First-principles data

PBE+D3(BJ) predicts that Ga4TeSeS2 in P3m1 has a G_H of 20.54 GPa, a Hill-averaged Young's modulus of 50.75 GPa, an ω_max(Γ) of the simulation cell of 333.5 1/cm, an energy of mixing ΔE_mix (reference states: Ga2SeS and Ga2TeS, both in space group P-6m2) of 7.914 meV per atom and a VRH Poisson's ratio of 0.235.
PBE+D3(BJ) predicts that a nanosheet of ordered GaTe0.5Se0.5 in R3m (3-layer-thick film) has a calculated minimum direct band gap of 0.636 eV. As measured, GaTe0.5Se0.5 (alloy, monoclinic, C2/m) has a band gap of 1.8 eV (nanostructure, photoluminescence).
DFT-PBEsol predicts that the (100) surface of SrHfO3 in Pnma (5.8 Å film) has a calculated minimum direct band gap of 3.333 eV. Measurements on SrHfO3 (Pnma) find a band gap of 6.1 eV (film, spectroscopic ellipsometry).
TASK predicts that a Ti_Pt⁰ center (next to 1 Ge, 3 Si and 4 Ti) in Pt2Ti2GeSi in R3m (24 atoms per supercell) (remark: doubtful: the moment doesn't fit the electron count, so bands are partly filled on this k-mesh) has a net spin magnetisation per cell of 4.212 μB and a maximum local spin moment of 1.110 μB.